Simulation summary

r²SCAN predicts that Mo2Co21B6 (Fm-3m) has a maximum local magnetic moment of 2.12 μB, a magnetic polarization J of 1.03 T, a modulus of the electron spin polarization P(EF) of 44 % and an energy change from FM to the most stable non-FM ordering of 20 meV per magnetic atom.

r²SCAN gives GaSr2N (Pnma) a net magnetization of 0.00 μB per atom.

G0W0 from r2SCAN (with r2SCAN's spin-orbit coupling added) gives La2CaSe4 (Fd-3m) a computed direct QP gap minus fundamental QP gap (G_0W_0, SOC included) of 0.00 eV.

r²SCAN gives ZnCd2S3 (Cmc21) a formation enthalpy of -0.87 eV/atom.

r²SCAN predicts that an IrMnSi(201) slab (Pnma) has a work function Φ of 4.48 eV.

r²SCAN predicts that Zr6FeTe2 (P-62m) has an elastic shear modulus of 60 GPa and a tensile modulus of 153 GPa.

r²SCAN gives Er2EuS4 (Pnma) an elastic shear modulus of 37 GPa and a tensile modulus of 94 GPa.

r²SCAN predicts that V3WAl2C2 (P3m1) has a cell volume per atom of 12.2 Å³ per atom.

r²SCAN predicts that Bi3Ba5O (Fmmm) has a cell volume per atom of 39.3 Å³ per atom.

a learned potential, quasi-harmonic to first order, on a structure that the potential relaxed and DFT didn't predicts that tin(IV) oxide (Pbcn) has an average linear thermal expansion coefficient at 300 K (machine-learning potential) of 3.6 10⁻⁶/K, a mean linear thermal expansion coefficient from 300 to 1000 K predicted by a machine-learning potential of 4.9 10⁻⁶/K, a thermodynamic Grüneisen parameter at 300 K computed with a machine-learned interatomic potential of 0.87, a thermal pressure coefficient at 300 K from a machine-learning potential of 2.26 MPa/K, an a-axis CTE at 300 K (MLIP) of 5.5 10⁻⁶/K and a MLIP-predicted axial thermal expansion coefficient αb at 300 K of 3.0 10⁻⁶/K. In experiments on SnO2 (P42/mnm), the linear thermal expansion coefficient is 4 10⁻⁶/K (298 to 623 K), the Grüneisen parameter is 0.88 and the linear thermal expansion coefficient is 4 10⁻⁶/K (in the basal plane, 295 K).

HSE predicts that alpha-quartz-type gallium(III) arsenate has a cell volume per atom of 14.3 Å³ per atom. As measured, it has a volume of 13.61 Å³/atom (173 K, diffraction).

r2SCAN with the gap of G0W0 from r2SCAN, with independent particles predicts that Y3InO6 (R-3) (gap: G0W0) has a maximum principal long-wavelength index of refraction of 1.87 and a Wemple–DiDomenico oscillator energy of 10.9 eV.

Boltzmann equation in r2SCAN+rVV10 gives SnZnLi2Se4 (I-4) (temperature: 300) an average κL at 300 K (BTE, r2SCAN) of 6.80 W/m-K, a worst-direction phonon thermal conductivity kph at 300 K (Boltzmann transport, r2SCAN) of 6.17 W/m-K, a ratio of largest to smallest principal lattice thermal conductivity at 300 K from the phonon Boltzmann equation at the r²SCAN level of 1.31, a mean fractional phonon linewidth ⟨Γ/ω⟩ at T = 300 K from vdW-corrected r²SCAN of 1.5 % and a fractional contribution of intermode tunnelling to κph at T = 300 K from the phonon Boltzmann equation in r2SCAN of 0.99 %.

strained cells' levels (r2SCAN, without spin-orbit coupling) gives CuYS2 (Pnma) a deformation potential Ξ of the conduction band of 1.0 eV.

Boltzmann equation in r2SCAN+rVV10 predicts that MgCd2S3 (Imm2) has a fractional contribution of intermode tunnelling to κph at T = 300 K from the phonon Boltzmann equation in r2SCAN of 1.20 %, a ratio of largest to smallest principal lattice thermal conductivity at 300 K from the phonon Boltzmann equation at the r²SCAN level of 1.59, a worst-direction phonon thermal conductivity kph at 300 K (Boltzmann transport, r2SCAN) of 6.56 W/m-K, a mean relative phonon linewidth at 300 K (BTE, r2SCAN) of 1.24 % and an average κL at 300 K (BTE, r2SCAN) of 8.13 W/m-K.

r2SCAN+rVV10 predicts that RhY (Cmcm) has a calculated density of 7.66 g/cm³, an energy above the convex hull of competing phases of 78 meV per atom, an E_coh of 5.87 eV/atom and a DOS at the Fermi level of 0.18 per eV per atom.

r²SCAN predicts that wurtzite cadmium monoxide (P63mc) has a computed min. direct gap of 0.18 eV. Experimentally, CdO (Fm-3m) has a smallest direct gap of 2.3 eV (approximate).

Boltzmann equation in r2SCAN, with K's mass set to 133 predicts that KBiO2 (C2/c) (temperature: 300, grain: 20, mass of: K, mass: 133.0) has a mean LTC at 300 K and 20 nm grain size from BTE calculations with the r2SCAN meta-GGA after changing one element's atomic mass of 1.22 W/m-K.

r²SCAN gives MnTb7Br12 (R-3) a calculated density of 5.51 g/cm³ and an energy above the convex hull of competing phases of 10 meV per atom.

r2SCAN+rVV10 predicts that Sr3Pt2 (R-3) has an elastic shear modulus of 19 GPa and a tensile modulus of 49 GPa.

r²SCAN gives the (100) surface of rock-salt PrN (Fm-3m) a surface energy of 0.82 J/m^2.

AMSET without the carriers' screening of phonons (r2SCAN's bands fitted to HSE06's, with spin-orbit coupling) gives Au3La3Sb4 (I-43d) an AMSET hole drift mobility at T = 900 K of 21 cm²/(V s), a maximum p-type power factor at 900 K from AMSET of 44.3 μW/(cm K²), an AMSET-predicted Seebeck coefficient α at nh = 10¹⁹ cm⁻³ and T = 900 K of 443 μV K⁻¹, a peak p-type ZT at 900 K with an assumed lattice thermal conductivity of 2.14, an AMSET hole mobility along the second-best axis at 900 K of 21 cm²/(V s) and a polar optical phonon scattering rate of holes in the pure crystal at 900 K of 55.2 per ps.

r2SCAN+rVV10 predicts that Cd4MgO5 (I-4) has a lattice thermal conductivity along the most conductive direction at 300 K (BTE, r2SCAN) of 7.06 W/m-K.

HSE predicts that Nb6SrO16 (Amm2) has a net magnetization of 0.00 μB per atom.